According to HSE06, GdLa2O3 (space group P-3m1, #164) has a formation enthalpy of -2.8 eV/atom.
At the phonons alone in r2SCAN, at 300 K level, Hf2V2C3 (space group C2/m) shows a r2SCAN electron mean free path at 300 K of 8.4 nm.
According to r2SCAN, L12 Al3Gd has a spin polarization of the current (negative for minority spin) of 0.00 %, a minimum plasma energy ħω_p over all directions of 4.96 eV, a largest principal value of the plasma frequency tensor of 4.96 eV, a bulk resistivity times mean free path, ρ_0λ of 17.3 10⁻¹⁶ Ω m², a ρ × λ (best axis) of 17.3 10⁻¹⁶ Ω m² and a ρλ along the worst axis of 17.3 10⁻¹⁶ Ω m².
At the r2SCAN level, the (10-14) surface plane of LaLuO2 (space group R-3m, #166) shows an adsorption energy of the undissociated H2 molecule with the r²SCAN meta-GGA of -0.12 eV.
At the r2SCAN level, Al8Fe5 (space group I-43m, #217) shows a surface energy for the energetically favored orientation and termination of 1.48 J m⁻².
At the GW (G0W0 from r2SCAN) level, BaGeO6Te (space group P312, #149) (start: r²SCAN) shows a theoretical band-gap energy of 6.1 eV.
At the r2SCAN level, a neutral Fe vacancy in Fe5Ir4 (space group I4/mmm) (Fe-rich) shows a formation enthalpy of 1.6 eV.
At the r2SCAN+rVV10 level, BSeTa (space group R-3m, #166) shows a volume per atom of 15 Å^3/atom.
At the r2SCAN level, the (0001) surface of NdMgHg (space group P-62m) shows a surface energy of 1.0 J m⁻².
At the r2SCAN level, LaMgAl4 (space group P6/mmm) shows a shear modulus of 40 GPa and a Young's modulus (Y) of 100 GPa.
According to r2SCAN, Co5GaTc6 (space group Pmma, #51) has a bulk modulus B_0 of 232 GPa.
According to HSE06 with spin-orbit coupling, SSnTe (space group P21/c, #14) has a bandgap calculated using HSE06 with SOC of 1.50 eV, a HSE06 spin splitting at the valence band maximum of 0.000 meV, a HSE06 linear spin-splitting constant α_VBM of 0.00 eV Å, a HSE06 Rashba fraction of the VBM spin texture of 0.00 %, a HSE06 spin-splitting energy ΔE at the CBM of 0.000 meV and a HSE06 k-linear spin-splitting coefficient at the CBM of 0.00 eV Å.
At the r2SCAN level, O4Rb4Th (space group C2/m, #12) shows a volume per atom of 23 Å^3/atom.
According to r2SCANh, chalcopyrite CuS2Tl (space group I-42d, #122) has a formation enthalpy of -0.3 eV/atom. Experiment gives it a formation enthalpy of -93.59 kJ/mol (298 K, EMF with Cu4RbCl3I2 solid electrolyte).
According to HSEsol, Al31LuP16Sb16 (space group C2, #5) has a formation enthalpy of -0.5 eV/atom.
At the r2SCAN level, the (10-13) surface plane of Hf2N4Zr3 (space group P-3m1, #164) shows a surface energy of 1.6 J m⁻².
According to r2SCAN, the (11-21) surface plane of B6Hf2Y (space group P6/mmm, #191) has an electron work function of 3.8 eV.
According to r2SCAN, the (0 0 1) surface plane of cesium ruthenate (space group Pnma, #62) has a surface energy of 0.2 J m⁻².
According to an optimally tuned hybrid with spin-orbit coupling, Ga2S2Te (space group I41md, #109) has a theoretical band-gap energy of 3.4 eV.
According to a hydrogen-like model (on r2SCAN+rVV10's band mass), Cl on S's site in Hg3ZnS4 (space group P-43m) (remark: a hydrogen-like estimate) has a donor CTL below the CB minimum of 0.00 eV and a trap depth of the deepest defect level, relative to the nearest band edge of 0.00 eV.
At the r2SCAN+U+rVV10 level, O4TiV (space group C2221, #20) shows a volume per atom of 11 Å^3/atom.
At the r2SCAN level, Pt15VSe16 (space group Fmm2) shows a formation enthalpy of -0.4 eV/atom.
According to r2SCAN, the (10-14) surface plane of Co3FeTb2 (space group R-3m, #166) (slab: large) has a r²SCAN ΔE_ads(F) of -2.831 eV.
According to HSE06, gallium antimonate (space group Cmmm, #65) has a theoretical E_g (direct) of 3.05 eV.
According to r2SCAN, the (2 1 0) surface plane of NiYZn (space group Pnma, #62) (no spin) has a surface energy of 1.2 J m⁻².
According to r2SCAN, LiN3Zr2 (space group Cmcm, #63) has a D_calc of 4.63 g/cc, an E_compound − E_competing phases of 107 meV per atom and an E_coh per atom of 6.15 eV/atom.
According to PBEsol, La2O5Sr2 (space group Cmce, #64) has a D_calc of 6.34 g/cc and an E_compound − E_competing phases of 56 meV per atom.
According to HSE06 with spin-orbit coupling, HfS4Sr2 (space group Pbca, #61) has a theoretical band-gap energy of 2.4 eV.
According to r2SCAN+rVV10, the (30-31) surface plane of In2Pd3Sr (space group P6/mmm, #191) has an electron work function of 3.8 eV.
According to r2SCAN+U, a neutral missing O atom (v_O) in LaMnO6SbSr (space group P21, #4) (O-rich) has a formation enthalpy of 4.2 eV.
At the r2SCAN+rVV10 level, the (1 0 0) surface plane of AlNO2Zn2 (space group Cmc21, #36) shows a semilocal EA of 3.67 eV and a depth of the valence band maximum below the vacuum level in semilocal DFT of 5.94 eV.
At the G0W0 from r2SCAN (with r2SCAN's spin-orbit coupling added) level, CdHgMg2Te4 (space group I-42m, #121) shows a theoretical minimum direct band gap (G0W0+SOC) of 1.95 eV and a theoretical offset of the smallest direct gap above the band gap in G0W0 with SOC of 0.00 eV.